DFT results

Compound, Space group, System, experiment, Theory, Result
tetragonal Zr2RuIrSb2, P-4m2, -, -, r²SCAN, ΔEf -0.88 eV atom⁻¹
Heusler LuPd2In, -, -, -, r²SCAN, ΔEf -0.89 eV atom⁻¹
rhombohedral Sn5P3F2, R-3m, -, -, r²SCAN, ρ 5.35 g/cm^3; E_compound − E_competing phases 128 meV per atom; crystal binding energy relative to isolated atoms 3.43 eV atom⁻¹; Fermi-level density of states 0.24 per eV per atom
tetragonal Ag3GeTe4, I-42m, -, -, r²SCAN, net magnetic moment μ 0.00 μB per atom
cubic ScZr, Pm-3m, -, -, r²SCAN, ρ 4.78 g/cm^3; E_compound − E_competing phases 193 meV per atom; crystal binding energy relative to isolated atoms 4.67 eV atom⁻¹; Fermi-level density of states 2.24 per eV per atom
hexagonal Zn4Al4Mo3O16, P63mc, -, -, r²SCAN, ρ 5.47 g/cm^3; E_compound − E_competing phases 58 meV per atom; crystal binding energy relative to isolated atoms 5.46 eV atom⁻¹
K2B12H3I9, R3, -, -, r²SCAN, ΔEf -0.48 eV atom⁻¹
monoclinic NaNO, C2/m, -, -, HSE, calculated Eg 3.77 eV
Sr2MgWO6, I4/m, -, -, r²SCAN, cell volume per atom 12.4 Å³ per atom
monoclinic TbInTa2O8, P2, -, -, r²SCAN, largest squared coupling factor of the thickness-shear mode 45.7 %
orthorhombic MgSc2F8, Amm2, -, -, r²SCAN, ΔEf -4.08 eV atom⁻¹
Na15Sn4, I-43d, -, volume 29.85 Å³/atom (diffraction), r²SCAN, cell volume per atom 29.4 Å³ per atom
monoclinic CoAlV2O8, C2/m, without spin polarization, -, r²SCAN, ΔEf -2.37 eV atom⁻¹
RbAlGeO4, Pna21, -, -, r²SCAN, ρ 3.65 g/cm^3; E_compound − E_competing phases -24 meV per atom; crystal binding energy relative to isolated atoms 5.27 eV atom⁻¹
monoclinic BaB2C5, C2, -, -, "r2SCAN, Reuss's bound at 300 K", bulk modulus (Reuss bound) at 300 K calculated with r²SCAN 99.8 GPa
AsTeI, P3m1, -, -, r2SCAN with spin-orbit coupling, r2SCAN+SOC band gap 0.75 eV
rhombohedral NaB2AsO6, R-3, "gap: HSE06, wavelength: 589, thickness: 500", -, "an independent-particle absorption spectrum (r2SCAN, shifted to HSE06's gap)", calculated absorption onset relative to the band gap 0.19 eV; refractive index n (λ = 589 nm) 1.73; birefringence value (Δn) at λ = 589 nm 0.114
monoclinic Y2GeO5, C2/c, -, -, G0W0@r2SCAN, lowest direct QP gap from one-shot GW starting from r2SCAN 6.60 eV; G₀W₀/r²SCAN gap difference Eg(direct) − Eg(fundamental) 0.00 eV
orthorhombic SrAu2, Imma, -, -, r2SCAN+rVV10, ΔEf -0.76 eV atom⁻¹
tetragonal LiSb, P4/mmm, -, -, r²SCAN, net magnetic moment μ 0.00 μB per atom
orthorhombic Pb(NO3)F, Imm2, -, -, r²SCAN, cell volume per atom 16.1 Å³ per atom
orthorhombic LiCuHfS3, Cmc21, -, -, r²SCAN, net magnetic moment μ 0.00 μB per atom
orthorhombic HgSO4, Pmn21, -, formation enthalpy -165 kcal/mol (298 K), HSE, ΔEf -1.07 eV atom⁻¹
Ba2AgO2Cl2, I4/mmm, -, -, r²SCAN, ρ 5.37 g/cm^3; E_compound − E_competing phases -36 meV per atom; crystal binding energy relative to isolated atoms 4.41 eV atom⁻¹; Fermi-level density of states 0.10 per eV per atom